- RuFe2Ni3 (P4/mmm): PBEsol cell length a 2.503 Å, lattice constant c 10.76 Å, theoretical density 9.576 g cm⁻³, average nearest-neighbour interatomic distance 2.491 Å, average bond length from Ni to its 12 closest atoms 2.514 Å
- WSTe (R3m), atomically thin sheet, 3-layer stack: rev-vdW-DF2 (remark: doubtful) work function Φ 5.8 eV
- Ta2O5 (Pmmn), (010) slab, t_film = 13.0 Å: r²SCAN (remark: doubtful: the cell's symmetry or starting geometry may have kept it from a lower structure) calculated Eg (direct) 2.422 eV [measured: bulk Ta2O5 (Amm2): band gap 4.0 eV (powder, diffuse reflectance)]
- TaTiSe4 (P-6m2), neutral Ti_{Ta}, 24-atom supercell, elemental reference states: PET-OMat-S (machine-learned potential) (remark: doubtful: it includes the strain energy of another functional's geometry) defect formation enthalpy ΔHf -0.5 eV
- ordered Ga0.2Al0.8P0.4Sb0.6 (R3m): PBEsol elastic stiffness c33 126.1 GPa, elastic stiffness c44 29.43 GPa, Poisson's ratio (Voigt–Reuss–Hill average) 0.271, estimated Vickers hardness (empirical correlation) 5.147 GPa, vL (polycrystal) 5.238 km s⁻¹, transverse sound velocity vt of the polycrystalline aggregate 2.937 km s⁻¹
- InGa4AlSb6 (Pm): LDA formation energy -0.1 eV per atom
- α-MgCl2, atomically thin sheet, 4-layer stack: PET-OMat-S+D3(BJ) (machine-learned potential) energy of cleavage 0.2 J m-2
- AlAs, (110)-oriented film, thickness ≈ 8 Å: rVV10 calculated band gap 1.1 eV
- Ga6P5As (R3): PBE cell length a 6.768 Å, lattice constant c 19.32 Å
- GaAlP2 (P3m1), neutral Al vacancy (site 1 of 3), 36-atom cell, from the pure elements: PBEsol defect formation enthalpy ΔHf 4.8 eV
- TiSSe (P3m1), atomically thin sheet, 1L: LDA (remark: doubtful) work function Φ 5.7 eV
- ordered CuIn0.5Al0.5Se2 (I-4), neutral Va_{In}, 32-atom supercell, elemental reference states: PET-MAD-S 1.6 (machine-learned potential) defect formation enthalpy ΔHf 2.6 eV
- ordered HfTa1.5Nb1.5C4 (P1): PBE electronic density of states near the Fermi level (within about 0.4 eV) 0.314 states/eV per atom
- RbO (Immm): PBEsol effective mass of electrons 0.66 mₑ
- ordered AlSe0.75S0.25 (P3m1), neutral Al_{i}, 32-atom simulation cell: PBE+D3(BJ) (remark: doubtful) net spin magnetisation per cell 0.375 μ_B, largest on-site spin moment 0.015 μ_B
- marcasite-type OsP2 (Pnnm): LDA (remark: doubtful: it includes the strain energy of another functional's geometry) formation energy -0.6 eV per atom [measured: formation enthalpy -33 kcal/mol, or -0.477 eV/atom (298 K)]